Simulation summary

Within DFT (PBEsol), SrMgCu2 (No. 160) is found to have a formation energy per atom of 0.00 eV atom⁻¹.
NbAl7 (No. 225) was studied in PET-OMat-S (machine-learned potential), where its compression modulus equals 88 GPa.
Within SevenNet-l3i5 (machine-learned potential), SrTiP2O8 (No. 147) is found to have a lowest Γ-point phonon frequency excluding acoustic modes (imaginary reported as negative) of 37.53 cm^-1.
Within r2SCAN+rVV10, TiNbCo6 (No. 123) (remark: doubtful) is found to have a N(E) within ~0.2 eV of E_F of 0.745 states/eV per atom, a spin polarisation of the electronic states near the Fermi level of -60.11 % and a max. atomic spin moment m_s of 1.600 μB.
Within optB88-vdW, BaAgIn6 (No. 123) is found to have a formation energy per atom of -0.25 eV atom⁻¹.
Zr3TiV4Ge4 (I4mm) was studied in PET-MAD-S 1.6 (machine-learned potential), where its lowest Γ-point phonon frequency excluding acoustic modes (imaginary reported as negative) equals 103.1 cm^-1.
Within r2SCAN+D4, BaAl2O4 (No. 40) is found to have a formation energy per atom of -3.36 eV atom⁻¹. In the lab, BaAl2O4 (P63) shows a formation enthalpy of -2324 kJ/mol (298 K, Kubaschewski's thermochemical tables).
Within optB88-vdW, ordered Sn0.125Si0.375Ge0.5 (No. 156) is found to have a computed energy gap of 0.00 eV.